DFT results

formula	space group	functional	volume per atom [Å³/atom]	experiment
Al6NiCo5	P2/m, #10	DFT (PBEsol)	11.3	-
SnFe3	Pm-3m, #221	DFT (PBEsol)	13.3	SnFe3 (P63/mmc): volume = 13.98 Å³/atom (diffraction)